{"formula": "In3AlAs3Bi", "sg": "R3m, rhombohedral", "xc": "MS0", "E_form [eV atom⁻¹]": -0.20}
{"formula": "CrFeCoPb", "sg": "F-43m, cubic", "xc": "DFT (r2SCAN)", "lattice parameter a [angstrom]": 6.106, "theoretical density [g/cm^3]": 10.91, "average nearest-neighbor distance [angstrom]": 2.644}
{"formula": "MoRh2Cu", "sg": "Pmmm, orthorhombic", "xc": "DFT (PBEsol)", "compression modulus [GPa]": 264}
{"formula": "TaNiSi", "sg": "F-43m, cubic", "case": "under 20 GPa pressure", "xc": "DFT (PBEsol)", "remark": "without LO-TO splitting", "highest-frequency Γ mode without LO–TO splitting [cm⁻¹]": 360}
{"formula": "Ti2RuCu", "sg": "P4/mmm, tetragonal", "xc": "r²SCAN+D3(BJ)", "volume [Å³/atom]": 14.1}
{"formula": "ordered Mg0.75Zn0.25O", "sg": "Cmmm, orthorhombic", "case": "+3.6% biaxial strain parallel to (001), zero out-of-plane strain", "xc": "DFT (r2SCAN)", "strain energy [meV atom⁻¹]": 29.67, "mean biaxial stress (tension positive) [GPa]": 13.36}
{"formula": "K2SeO4", "sg": "I4/mmm, tetragonal", "xc": "MACE-MPA-0 (machine-learned potential)", "volume [Å³/atom]": 16.1, "measured": "K2SeO4 (Pnma): volume 17.19 Å³/atom (diffraction)"}
{"formula": "SnCoGe", "sg": "F-43m, cubic", "xc": "DFT (PBEsol)", "ρ(300 K) [μΩ cm]": 19.7}
{"formula": "CaMgScWO6", "sg": "Cm, monoclinic", "xc": "hybrid DFT (HSE06)", "near-Fermi-level density of states (DOS, window half-width ≈ 0.4 eV) [states/eV per atom]": 0.212, "highest Gamma-point phonon wavenumber of the calculated cell [cm⁻¹]": 813.2, "formation energy referenced to the C2/m phases of Ca2ScWO6 and Mg2ScWO6 [meV atom⁻¹]": 13.36}
{"formula": "MgTaIrZn", "sg": "F-43m, cubic", "xc": "DFT (r2SCAN)", "E_form [eV atom⁻¹]": -0.37}
{"formula": "GeIBr", "sg": "Pmn2_1, orthorhombic", "xc": "DFT-LDA", "lowest zone-center optical phonon frequency (negative if imaginary) [cm⁻¹]": 32.62}
{"formula": "TiCu3Al2", "sg": "P4/mmm", "xc": "hybrid DFT (HSE06)", "calculated energy gap [eV]": 0.00}